DFT results

(101) monoclinic As$_2$Se$_6$S surface (C2/m) / r²SCAN+D4 / surface energy per unit area 0.32 J m⁻²
(001) orthorhombic Sc$_2$CaO$_4$ surface (Pnma) / r2SCAN meta-GGA / IP 5.98 eV
monoclinic Ba$_5$Sb$_2$O$_2$ (C2/m) / r2SCAN meta-GGA / bulk modulus K 31 GPa
Ba7Cu16AlO16 (I-42m) / DFT (PBEsol) / density ρ 6.18 g/cm³ / E$_{compound}$ − E$_{competing}$ phases 109 meV atom⁻¹ / D(E$_F$) 0.22 per eV per atom
Cu2InGaS4 (I-42m), (001) surface / r²SCAN+rVV10 (remark: may be polar) / surface energy per unit area 1.47 J m⁻²
orthorhombic Re$_2$Sc$_5$C$_7$ (Cmmm) / r2SCAN meta-GGA / density ρ 6.63 g/cm³ / E$_{compound}$ − E$_{competing}$ phases -82 meV atom⁻¹ / cohesion energy 6.93 eV atom⁻¹ / D(E$_F$) 0.18 per eV per atom
(041) orthorhombic Tc$_2$MoB surface (Cmcm) / r2SCAN meta-GGA / surface energy per unit area 3.27 J m⁻²
ZnAl2S4 (I-4) / r2SCAN meta-GGA / atomic volume 20.8 Å3/atom; vs experimental value: ZnAl2S4 (Fd-3m): volume 17.88 Å³/atom (diffraction)